HSEsol run on tetragonal dimanganese antimonide finished: formation energy = -0.2 eV per atom [experiment: formation enthalpy = -7.8 kcal/mol (298 K)]
vdW-DF2 run on chalcopyrite zinc tin arsenide finished: c33 = 64.7 GPa, c44 = 32.6 GPa, c66 = 32.6 GPa
r²SCAN with spin-orbit coupling run on spinel tin(IV) nitride (space group Fd-3m), r²SCAN-relaxed geometry finished: theoretical direct band gap = 0.92 eV [experiment: band gap = 1.55 eV (γ, spinel)]
vdW-DF2 run on palladium(II) selenide (space group P4_2/mbc) finished: cell volume per atom = 23 Å³/atom [experiment: volume = 19.50 Å³/atom (153 K, diffraction)]
PBE+D3 run on goslarite (ZnSO4·7H2O) finished: theoretical band gap = 5.0 eV
r²SCAN run on monoclinic copper germanium sulfide (space group Cc) finished: atomisation energy per atom = 3.82 eV per atom
BLYP run on SrIn2O4 (space group Pnma) finished: theoretical direct band gap = 1.72 eV [experiment: optical gap = 3.8 eV (from a Tauc plot, at an unstated temperature, by diffuse reflectance, on a powder)]
PBE0 run on thorium oxytelluride (space group P4/nmm) (remark: it relaxed far from the starting structure) finished: a = 4.018 Å, cell length c = 9.042 Å [experiment: a = 4.11, c = 7.52 Å]
rVV10 run on Heusler Ni2TaAl finished: cell volume per atom = 14 Å³/atom
CAM-B3LYP run on Sn2Ta2O7 (space group Fd-3m), on the r2SCAN structure finished: theoretical direct band gap = 5.30 eV
r²SCAN run on PbFeO(BO3) (space group Pnma) finished: atomisation energy per atom = 5.49 eV per atom
HSE run on rock-salt lithium bromide finished: cell volume per atom = 21 Å³/atom [experiment: volume = 20.81 Å³/atom (diffraction)]